Calculated properties

1. silver indium selenide in R-3m, No. 166: hybrid DFT (HSE06) formation energy per atom -0.44 eV per atom; vs experimental value: AgInSe2 (I-42d): formation enthalpy = -241.8 kJ/mol, or -0.6265 eV/atom
2. ordered InSe₀.₅S₀.₅ in P4/nmm, No. 129, (4,4) superlattice: HSE12s V/N 23.8 Å3/atom
3. Fe6AlGa in P4/mmm, 1 + 1 superlattice: hybrid DFT (HSE06) calculated bandgap energy 0.00 eV
4. zinc-blende mercury sulfide: DFT (LDA) GH 15.95 GPa, VRH-averaged elastic modulus E 44.31 GPa, elastic stiffness coefficient c11 77.81 GPa, elastic stiffness coefficient c12 61.26 GPa, elastic stiffness coefficient c44 24.69 GPa, Poisson's ratio (Hill) 0.389; vs experimental value: C11 = 81.3 GPa (β, 300 K), C12 = 62.2 GPa (β, 300 K), C44 = 26.4 GPa (β, 300 K)
5. AlHfNZr₂ in Cmcm, No. 63: HISS density of states within about 0.4 eV of the Fermi energy 0.376 states/eV per atom
6. Co₄HfZn in F-43m, No. 216: DFT (r2SCAN) (remark: doubtful) Poisson's ratio (Hill) 0.456, aggregate compressional wave velocity VP 4.323 km/s, speed of sound (shear waves, polycrystal) 1.229 km/s, Debye characteristic temperature from elastic data 178.4 K
7. wolframite-type magnesium molybdate: DFT (r2SCAN) lattice parameter a 4.682 Å, lattice constant b 5.694 Å, unit cell dimension c 4.888 Å, density ρ 4.696 g cm⁻³, mean nearest-neighbour (NN) spacing 1.858 Å, interaxial angle β in the conventional cell 90.03 °
8. CdPbAsP in I212121, 1 + 1 superlattice: DFT (r2SCAN) mean bond length at the As site for 4-fold coordination 2.685 Å
9. La2TaNbO8 in Cm, 1 + 1 superlattice: DFT (r2SCAN) electron effective mass m* 1.13 m_0
10. Pd₃Se in Cmcm, No. 63: r2SCAN+SOC formation energy per atom -0.19 eV per atom
11. ordered TiSi₀.₅Ge₀.₅ in Pmc2₁, No. 26, (1,1) superlattice: optB86b-vdW density of states within about 0.4 eV of the Fermi energy 0.431 states/eV per atom
12. GaNiPdPt in Pmmm, No. 47: hybrid DFT (HSE06) formation energy per atom -0.64 eV per atom
13. ordered Zn₀.₅Hg₀.₅AsP in C2, No. 5, (1,1) superlattice: DFT (r2SCAN) V/N 22.0 Å3/atom
14. MnCoSi in P63/mmc: DFT (LDA) V/N 10.5 Å3/atom; vs experimental value: MnCoSi (Pnma): volume = 12.34 Å³/atom (diffraction)
15. chromium sulfide chloride, sheet, double layer, interlayer rotation 180°, Cl at the Cr top site: r2SCAN+rVV10+SOC net magnetic moment μ 1.00 μB/atom
16. MnP-type palladium monogermanide: hybrid DFT (HSE06) density of states within about 0.4 eV of the Fermi energy 0.215 states/eV per atom